First-principles data

Compound, Space group, Case, experiment, Theory, Remark, Result
orthorhombic Al2PtRh, "Cmmm, no. 65", "neutral antisite Al on the Pt sublattice, 32 atoms per supercell, pure elements as reference", -, WC, doubtful: it includes the strain energy of another functional's geometry, ΔEf 2.13 eV
tetragonal GaZnHf4(101), "P4/mcc, no. 124", 4.0 Å thin film, -, r²SCAN, -, workfunction 3.84 eV
spinel Si3N4, -, "Nb on the Si site (6-fold site), 16.7% Nb doping", -, DFT-LDA, doubtful, net magnetic moment of the simulation cell (spin only) 0.000 Bohr magnetons; largest single-site spin moment (m_max) 0.000 Bohr magnetons
hexagonal ZnIrLa, "P-62m, no. 189", -, -, optB88-vdW, -, density of states within about 0.4 eV of the Fermi energy 0.491 states/eV per atom
tetragonal BiGaNi5, "P4/mmm, no. 123", -, -, r²SCAN+SOC, -, density of states within about 0.4 eV of the Fermi energy 0.680 states/eV per atom
monoclinic CaP4(010), "P21/c, no. 14", 10.3 Å thin film, -, vdW-DF3-opt2, -, conduction band minimum below the vacuum level 3.88 eV
anticotunnite Mg2Si, -, "Sn on the Si site, substituted fraction x = 1/16", -, r²SCAN, -, density of states within about 0.4 eV of the Fermi energy 0.174 states/eV per atom
Bi2ZnF12, -, "O on the F site (site 2 of 6) in a sheet, 2.78% O doping", -, r²SCAN, -, net magnetic moment of the simulation cell (spin only) 1 Bohr magnetons; largest single-site spin moment (m_max) 0.896 Bohr magnetons
monoclinic NbBa2Li3N4(001), "C2/c, no. 15", 14.3 Å thin film, -, HISS+SOC, -, conduction band minimum below the vacuum level 1.03 eV
wolframite-type TaGaO4, "P2/c, no. 13", -, "band gap 4.61 eV (powder, diffuse reflectance)", HISS, -, calculated max. energy gap near EF 6.137 eV; calculated energy separation between the highest filled and lowest empty states 6.137 eV
orthorhombic LaBaNO, "Pmc21, no. 26", "neutral N self-interstitial, simulation box of 32 atoms", -, PBEsol+D3(BJ), -, net magnetic moment of the simulation cell (spin only) 1 Bohr magnetons; largest single-site spin moment (m_max) 0.311 Bohr magnetons
In4Ga4Se7Te, P1, "neutral Te-on-In antisite (site 4 of 4), 32-atom cell", -, r²SCAN+rVV10, -, net magnetic moment of the simulation cell (spin only) 1 Bohr magnetons; largest single-site spin moment (m_max) 0.334 Bohr magnetons